| formula | symmetry | system | experimental value | functional | calculated band gap [eV] |
|---|---|---|---|---|---|
| SbAs2P9 | P1 | - | - | optB88-vdW | 0.00 |
| TiW2B2 | P4/mbm, #127 | - | - | HSE06 | 0.00 |
| InPt2Ti2Sb | I-42d, #122 | - | - | HSE06 | 1.30 |
| orthorhombic BaF2 | Pnma | - | BaF2 (fluorite, Fm-3m): band gap = 10.59 eV (low temperature) | HSE06 | 9.15 |
| RhNaF6 | R-3, #148 | - | - | WC | 0.00 |
| PdMo4Si5 | P4/mmm, #123 | - | - | HSE06 | 0.00 |
| Nb5W | C2/m | - | - | rev-vdW-DF2 | 0.00 |
| Sn5Ge4Si3 | P3m1, #156 | - | - | WC | 0.00 |
| Cu2GeSeTe2 | Cmc21 | - | - | r2SCAN | 0.00 |
| ordered BeS0.5Te0.5 | I-42d, #122 | - | - | mBJ | 3.02 |
| Mn2Y2CSi2 | C2/m, #12 | P = 1.5 GPa | - | r2SCAN | 0.00 |
| ordered LaIn0.5Ga0.5 | Fm-3m, #225 | - | - | N12-SX | 0.00 |
| titanium aluminide | Fd-3m, #227 | - | TiAl (P4/mmm): band gap = 0 eV (metallic, no gap) | HSE06 | 0.00 |
| SnMg2SiN4 | I-42m, #121 | uniaxial ε_[100] = -4.5%, ε⊥ = 0 | - | r2SCANh | 2.84 |
| CuPdRbCsCl6 | I-4m2, #119 | - | - | HSE06 | 0.00 |
| ordered Mg0.75Zn0.25O | Pmm2, #25 | +3% biaxial strain parallel to (001), zero out-of-plane strain | - | HSE06 | 3.39 |